Computed values

r2SCAN meta-GGA run on rock-salt cadmium monoxide finished: atomic volume = 13.0 Å³ per atom [experimental value: volume 12.95 Å³/atom (diffraction)]